DFT results

CaTaNbO4 (Pmc21) by r2SCAN → net magnetic moment μ 0.00 μ_B/atom
MgHf9Ga2Sb4 (I-42m) by r²SCAN+rVV10 → net magnetic moment μ 0.00 μ_B/atom
Rb10Cu2Cd3Sn3Sb2 (Cmcm) by r2SCAN → net magnetic moment μ 0.00 μ_B/atom
Mo3N2 (P63/mmc) by r2SCAN → net magnetic moment μ 0.00 μ_B/atom
Fe3Sn (P63/mmc) by OFR2 → net magnetic moment μ 1.76 μ_B/atom [observed: saturation moment per atom = 1.7 μB (single crystal, 2 K, SQUID magnetometry)]
GaAlF6 (R32) by r2SCAN → net magnetic moment μ 0.00 μ_B/atom
Eu2Ag7Zn2In8 (C2/m) by r2SCAN → net magnetic moment μ 0.00 μ_B/atom
Sn5Sb6 (R-3m) by r2SCAN → net magnetic moment μ 0.00 μ_B/atom
LuHg2 (P6/mmm) by r2SCAN → net magnetic moment μ 0.00 μ_B/atom
Na3SrFe2(PO4)3 (R-3c) by r²SCAN+U → net magnetic moment μ 0.00 μ_B/atom
HfTi2Nb4 (R-3m) by r2SCAN (remark: the magnetic order is undecided) → net magnetic moment μ 0.13 μ_B/atom
ScWB4 (P2/m) by r2SCAN → net magnetic moment μ 0.00 μ_B/atom
LiAlSi5 (Cmc21) by r2SCAN → net magnetic moment μ 0.00 μ_B/atom
ScSi (I41/amd) by r2SCAN → net magnetic moment μ 0.00 μ_B/atom
Hf2Ti2N3Cl2 (P-3m1) by LDA → net magnetic moment μ 0.00 μ_B/atom
ScSbSe2S (Pnma) by r2SCAN → net magnetic moment μ 0.00 μ_B/atom
ZnGa5Ge2N8 (P-42m) by r2SCAN → net magnetic moment μ 0.00 μ_B/atom
LiMg2InS4 (P2/m) by r2SCAN → net magnetic moment μ 0.00 μ_B/atom
alpha-CuMoO4 (P-1) by r²SCAN+U (remark: the magnetic order is undecided) → net magnetic moment μ 0.17 μ_B/atom
HgCd4Te5 (R3m) by r²SCAN+rVV10 → net magnetic moment μ 0.00 μ_B/atom
LaInP2S6 (P21) by r2SCAN → net magnetic moment μ 0.00 μ_B/atom
LiTaO2 (R-3m) by r²SCAN+rVV10 → net magnetic moment μ 0.00 μ_B/atom
BaTa2O6 (P-31m) by r²SCANh → net magnetic moment μ 0.00 μ_B/atom
AgCuZnAlSe4 (P3m1) by r²SCAN+rVV10 → net magnetic moment μ 0.00 μ_B/atom